Compound; Space group; System; experiment; Functional; Remark; ΔEf [eV atom⁻¹]
palladium tantalum niobium sulfide (PdTaNbS6); -; nanosheet; -; rVV10; doubtful: it includes the strain energy of another functional's geometry; -0.77
yttrium platinum indium antimonide (YPt2InSb); P4/nmm; -; -; r²SCAN; -; -0.71
Cu-Zr compound CuZr; R-3m; -; -; GGA-PBEsol; -; 0.18
SnMgGe2O4; I4mm; -; -; r²SCAN; doubtful: it includes the strain energy of another functional's geometry; -1.56
ZrTaF6; Fm-3m; -; -; LDA; -; -3.17
ordered LiNb0.5Ta0.5O3; R3; -; -; GGA-PBEsol; doubtful: it includes the strain energy of another functional's geometry; -2.67
Hg3SSeTe; Imm2; -; -; LAK; doubtful: it includes the strain energy of another functional's geometry; 0.17
magnesium cobalt oxide (Mg2Co3O5); I-4m2; -; -; TPSS; doubtful: it includes the strain energy of another functional's geometry; -1.45
CsCl-type ZnLa; Pm-3m; -; formation enthalpy = -59.99 kJ/mol (powder, 298 K, solution calorimetry in liquid tin); AM05; -; -0.18
TiHfGaCuO6; R3; -; -; r²SCAN; -; -2.58
W2TiS3Se3; P3m1; -; -; rev-vdW-DF2; -; -0.75
Ba2SrHf3O9; P4/mmm; -; -; MACE-MPA-0 (machine-learned potential); -; -3.53
GaIn2AsSb2; C2; C2-type order, 56% pairs of dissimilar atoms; -; GGA-PBEsol; -; 0.01
gold nickel selenide (AuNiSe2); Amm2; -; -; GGA-PBE; -; 0.22
tantalum cobalt silicide (Ta6Co16Si7); Fm-3m; -; -; GGA-PBE; -; -0.58
Ge2VSbS5; P3m1; -; -; LDA; doubtful: it includes the strain energy of another functional's geometry; -0.56
strontium aluminum titanium oxide (SrAl2TiO6); I-42m; -; -; GGA-PBEsol; -; -2.87
Fe-Co compound Fe4Co; I4/mmm; -; -; PET-OMat-S (machine-learned potential); -; 0.09
vanadium molybdenum silicide (VMoSi4); Cmmm; -; -; GGA-PBEsol; doubtful: it includes the strain energy of another functional's geometry; -0.56
wurtzite InAs; -; -; InAs (F-43m): formation enthalpy = -60 kJ/mol, or -0.31 eV/atom (298 K, thermochemical tables); PBE+D3; -; -0.23
TiMoCSi; R3m; -; -; r²SCAN; -; -0.44
L12 Sn3La; Pm-3m; -; formation enthalpy = -243 kJ/mol (give or take 0.021, by direct calorimetry); GGA-PBEsol; -; -0.61
lead copper oxide (Pb2CuO3); Immm; -; -; GGA-PBE; -; -0.83
hafnium chromium nitride (HfCrN2); P-6m2; -; -; GGA-PBE; doubtful: it includes the strain energy of another functional's geometry; -0.74